Computed values

compound	symmetry	system	method	remark	result	lab value
ordered Mg₀.₅Zn₀.₅O	Ima2, no. 46	-	SevenNet-l3i5 (machine-learned potential)	-	formation energy -2.02 eV/atom	-
WMoSSe₃	Cm, no. 8	shear strain of +3.6% between the [010] and [100] directions	PBE+D3(BJ)	without LO-TO splitting	highest zone-center phonon frequency 399 cm-1	-
IrNiSi₄	P4/mmm, no. 123	-	r²SCAN	without LO-TO splitting	highest zone-center phonon frequency 428 cm-1	-
Mg2Cu	Fddd	-2% uniaxial strain along [010]	PET-OMat-S (machine-learned potential)	-	volume 17.8 Å³/atom	unstrained Mg2Cu (Fddd): volume = 18.22 Å³/atom (diffraction)
Gd₂Ir₃Si₅	Ibam, no. 72	-	PBE+U	-	volume 16.9 Å³/atom	-
In₂GaAlN₄	Pm, no. 6	uniaxially strained by +2% along [010]	GGA-PBEsol	-	hole mass (harmonic mean over directions) 0.282 m_e; energy relative to the unstrained cell 3.074 meV/atom; uniaxial stress, positive in tension 3.833 GPa	-
ZnSnO₂	-	isolated sheet	GGA-PBEsol	-	calculated band gap 2.06 eV	-
Pb5STe4	C2/m	-	LDA	-	hole mass (harmonic mean over directions) 0.104 m_e	-
RbO₄I	F4̄3m, no. 216	under 1.5 GPa pressure	PBE0	-	calculated smallest direct gap 4.485 eV	-
white tin (tin)	-	(001) in-plane biaxial strain of +1%	PW91	-	density of states within about 0.2 eV of the Fermi level 0.519 states/eV per atom; mean Fermi velocity 12.27 10⁵ m/s; energy relative to the unstrained cell 1.941 meV/atom; mean in-plane stress, positive in tension 0.978 GPa	-
Bi2Al4O9	Pbam	+1% biaxial strain in the (001) plane	GGA-PBE	-	mean electron effective mass 0.58 m_e	-
Cd4SSeTe2	Pm	-	Stillinger-Weber (force field)	-	volume 29.9 Å³/atom	-
YGa₂N₃	P2₁/m, no. 11	-	GGA-PBEsol	doubtful	mean electronic relative permittivity 7.452; long-wavelength refractive index (mean over directions) 2.730	-
Ca₂ZrTiO₆	P4mm, no. 99	-	GGA-PBE	-	formation energy -3.17 eV/atom	-
rocksalt zinc sulfide	Fm3̄m, no. 225	-	r²SCAN	-	energy relative to the R3m (form 1) structure 312.7 meV/atom	-
Cs2PdC2	P-3m1	at 2 GPa	HSE06@PBE	-	calculated smallest direct gap 2.882 eV	-
ZnGaPS	R3m, no. 160	(0001) in-plane biaxial strain of -1%	WC	-	energy relative to the unstrained cell 2.169 meV/atom; mean in-plane stress, positive in tension -1.754 GPa	-
AuAg9InSn	P4mm	+1% uniaxial strain along [001]	r²SCAN	-	density of states within about 0.4 eV of the Fermi level 0.282 states/eV per atom; energy relative to the unstrained cell 0.489 meV/atom; uniaxial stress, positive in tension 0.551 GPa	-
ordered Ge₀.₅Si₀.₅O₂	P2₁, no. 4	+1.6% (001) biaxial strain, out-of-plane dimension fixed	GGA-PBEsol	-	mean distance to the nearest neighbour 1.665 Å; shortest distance from Ge to its first shell of neighbours 1.741 Å; longest distance from Ge to its first shell of neighbours 1.755 Å	-
WNbMo₂	P2/m, no. 10	-	GGA-PBEsol	-	mean distance from the W site to its 8 nearest neighbours 2.741 Å	-
MnWO4	P2/c	+1.5% biaxial strain in the (100) plane	r²SCAN+rVV10	-	net magnetic moment 0.83 μB/atom	-
Al2NP	P3m1	-	MACE-MPA-0 (machine-learned potential)	-	elastic constant C44 53.90 GPa; Poisson's ratio (Hill average) 0.300; Vickers hardness (empirical estimate) 8.209 GPa; longitudinal speed of sound in a polycrystal 8.394 km/s; transverse speed of sound in a polycrystal 4.485 km/s; elastic Debye temperature 602.2 K	-
ordered Zn₀.₇₅Hg₀.₂₅S	P3m1, no. 156	-	HSE06@PBE	-	calculated smallest direct gap 1.847 eV	-
NiAuSn₈	C222, no. 21	-	GGA-PBE	doubtful: it includes the strain energy of another functional's geometry	formation energy -0.07 eV/atom	-